Computed values

crystal & symmetry & functional & result & observed \\
\hline
tetragonal CoNi5As & P4/mmm, tetragonal & DFT-r2SCAN & calculated bandgap energy 0.00 eV & - \\
trigonal CaCrTeO6 & P-31c, trigonal & DFT-r2SCAN & absolute value of eQV_zz/h at the chromium nucleus 29.9 MHz; highest-frequency Cr NQR line 14.9 MHz; electric field gradient (EFG) V_zz at tellurium nuclei 11.5 ×10²¹ V/m²; η of the EFG at Te 0.15; electric field gradient (EFG) V_zz at oxygen nuclei 9.79 ×10²¹ V/m²; η of the EFG at O 0.78 & - \\
monoclinic Tl2YP2S7 & C2/c, monoclinic & DFT-HSE06 & calculated E_g^dir 3.12 eV; calculated band gap including spin-orbit coupling 3.04 eV; calculated minimum vertical band gap in the presence of SOC 3.06 eV & - \\
monoclinic In2Nb3Cl9 & C2/m, monoclinic & DFT-r2SCAN & r2SCAN gap without SOC 1.07 eV & - \\
orthorhombic CuNiSnS4 & Imma, orthorhombic & DFT-r2SCAN & Sn 5p PDOS per atom integrated over occupied states 2.0; S 3p PDOS per atom integrated over occupied states 4.7; S 3p-band center vs. E_F (occupied states) -3.54 eV & - \\
rhombohedral silver indium telluride (AgInTe2) & R3m, rhombohedral & r2SCAN+rVV10 & calculated band gap including spin-orbit coupling 0.00 eV & AgInTe2 (I-42d): band gap = 0.95 eV (photoconductivity) \\
orthorhombic ZrTi2N4 & Cmcm, orthorhombic & DFT-r2SCAN & small-sphere absorption in water over the 400–700 nm range 5.1 μm²/μm³; small-sphere absorption in water over the 700–1350 nm range 3.1 μm²/μm³ & - \\
NaZn(OH)3·3H2O & P-1 & DFT-HSE06 & calculated E_g^dir 5.64 eV; calculated band gap including spin-orbit coupling 5.62 eV & - \\
rhombohedral C3H9AlO9 & R-3, rhombohedral & r2SCAN+rVV10 shifted to the HSE06 gap & direct optical absorption onset E_onset at 1 μm⁻¹ 7.16 eV; calculated energy difference ΔE (absorption onset minus band gap) 0.10 eV; direct optical absorption onset E_onset at 10 μm⁻¹ 7.57 eV; direct-transition absorption coefficient α(589 nm) 0.00 per μm; photovoltaic efficiency limit of a 0.5 μm film from direct optical transitions 0.0 % & - \\
hexagonal MnAl5 & P6322, hexagonal & DFT-r2SCAN & magnetization M 0.00 μB/atom & - \\
rhombohedral Ca2LaNbO6 & R3, rhombohedral & DFT-r2SCAN & La 5d PDOS per atom integrated over occupied states 1.2; normalized first moment of the occupied La 5d projected density of states about the VBM -2.14 eV; La 4f PDOS per atom integrated over occupied states 0.2; normalized first moment of the occupied La 4f projected density of states about the VBM -1.16 eV; Nb 4d PDOS per atom integrated over occupied states 2.5; normalized first moment of the occupied Nb 4d projected density of states about the VBM -3.15 eV & - \\
NpAmO5 & C2/c & r2SCAN shifted to the HSE06 gap & refractive index extrapolated to infinite wavelength 2.37; high-frequency dielectric constant ε_∞ 5.64; refractive index at a wavelength of 589 nm 2.65; long-wavelength birefringence 0.260; double refraction for 589 nm light 0.249; direct optical absorption onset E_onset at 1 μm⁻¹ 2.09 eV & - \\
orthorhombic LaIrSn2 & Immm, orthorhombic & DFT-r2SCAN & absorptive part ε_2 of the interband dielectric function averaged from 800 to 2500 nm 25 & - \\
monoclinic InTi5Se2S6 & C2/m, monoclinic & DFT-HSE06 & calculated E_g^dir 0.68 eV & - \\
LiAgF4 & C2/m & DFT-r2SCAN & atomic volume 12.2 A^3/atom & - \\
tetragonal LaPd4P2 & P42/mnm, tetragonal & DFT-r2SCAN & average Bader volume of La 20.0 Å3; average Bader volume of Pd 16.2 Å3; average Bader volume of P 16.1 Å3 & - \\
orthorhombic MgZrZn10 & Pmmm, orthorhombic & DFT-r2SCAN & wavelength of the dip in R(λ) 540 nm; reflectivity at the dip wavelength 57 % & - \\
monoclinic ZrCo3Ge2 & C2/m, monoclinic & DFT-r2SCAN & Zr 4d PDOS per atom integrated over occupied states 3.1; Zr 4d-band center vs. E_F (occupied states) -2.50 eV; Co 3d PDOS per atom integrated over occupied states 7.9; Co 3d-band center vs. E_F (occupied states) -2.07 eV; Ge 4s PDOS per atom integrated over occupied states 1.4; Ge 4s-band center vs. E_F (occupied states) -9.64 eV & - \\
Y6Mg5Au & Cmmm & DFT-r2SCAN & shear modulus μ 28.1 GPa; elastic modulus (E) 70.7 GPa; transverse contraction ratio 0.26; crystal density 4.41 g/cm3; inverse volume compressibility 48.8 GPa; universal elastic anisotropy (A_U) 1.5 & - \\
monoclinic Cs3HoY2S6 & C2/m, monoclinic & r2SCAN+rVV10 & hole effective mass along the b axis 0.73 m₀; hole effective mass along the a axis 0.73 m₀; out-of-plane hole effective mass (⊥ ab) 4.8 m₀ & - \\
Co2ZnAl3 & P4/mmm & DFT-r2SCAN & real part of the dielectric constant at a wavelength of 633 nm -1.8; imaginary part of the dielectric constant at a wavelength of 633 nm 22 & - \\
trigonal ordered Hf0.25Ti0.75Mn2 & P3m1, trigonal & DFT-r2SCAN & shear modulus μ 91.9 GPa; elastic modulus (E) 204 GPa; transverse contraction ratio 0.11; crystal density 7.20 g/cm3; inverse volume compressibility 87.7 GPa; universal elastic anisotropy (A_U) 0.02 & - \\
C4H16CoN11O3 & C2/c & r2SCAN+rVV10 & formation energy from the elements -0.18 eV/atom & - \\
cubic CrCoRuSi & F-43m, cubic & DFT-r2SCAN & Cr magnetic moment 2.00 Bohr magnetons; Co magnetic moment 1.21 Bohr magnetons; Ru magnetic moment -0.11 Bohr magnetons; Si magnetic moment -0.04 Bohr magnetons & - \\